ZrVN$_{2}$ (P$\bar{3}$m1), -3% biaxial strain in the (0001) plane; SevenNet-l3i5 (machine-learned potential); volume: 10.4 Å^3/atom
Au$_{2}$PdIn (P4/mmm), -1% biaxial strain in the (001) plane; DFT-PBEsol; volume: 17.0 Å^3/atom
Y$_{2}$GeSiO$_{7}$ (Cm); SevenNet-0 (machine-learned potential); volume: 14.0 Å^3/atom
Hf$_{2}$SiC$_{3}$ (Cm); DFT-PBEsol; volume: 11.9 Å^3/atom
SnO$_{2}$ (P6$_{2}$22); DFT-PBE; volume: 23.1 Å^3/atom [experimental value: SnO2 (P42/mnm): volume = 11.91 Å³/atom (diffraction)]
MgCr$_{4}$O$_{8}$ (F$\bar{4}$3m), +0.5% biaxial strain in the (001) plane; PET-OMat-S (machine-learned potential); volume: 11.6 Å^3/atom
BaCoFeAs$_{2}$ (I$\bar{4}$m2); DFT-PBE; volume: 19.8 Å^3/atom
B1 PbSe; DFT-PBEsol; volume: 28.3 Å^3/atom [experimental value: volume = 28.45 Å³/atom (120 K, diffraction)]
hexagonal diamond Si (P6$_{3}$/mmc); SCC-DFTB (tight binding); volume: 20.4 Å^3/atom [experimental value: Si (Fd-3m): volume = 20.02 Å³/atom (298 K, diffraction)]
CeAlSn (I4$_{1}$md); PET-OMat-S (machine-learned potential); volume: 25.9 Å^3/atom
SnCSi$_{2}$O$_{8}$ (Pmmm); DFT-PBE; volume: 8.7 Å^3/atom
Nb$_{2}$Ta$_{3}$Ru$_{3}$ (R$\bar{3}$m); BLYP; volume: 17.7 Å^3/atom
IrTe$_{2}$ (P$\bar{3}$m1); DFT (LDA); volume: 23.5 Å^3/atom [experimental value: IrTe2 (C2): volume = 23.77 Å³/atom (100 K, diffraction)]
MgNi$_{2}$O$_{4}$ (Fd$\bar{3}$m); MACE-MPA-0 (machine-learned potential); volume: 10.4 Å^3/atom
Fe$_{2}$IrNi (P2/m); DFT-PBEsol (remark: not the ground state); volume: 11.8 Å^3/atom
orthorhombic InGaAl₂Sb₄ (Pmm2), at 2 gigapascals; PET-OMAD-S (machine-learned potential); volume: 29.1 Å^3/atom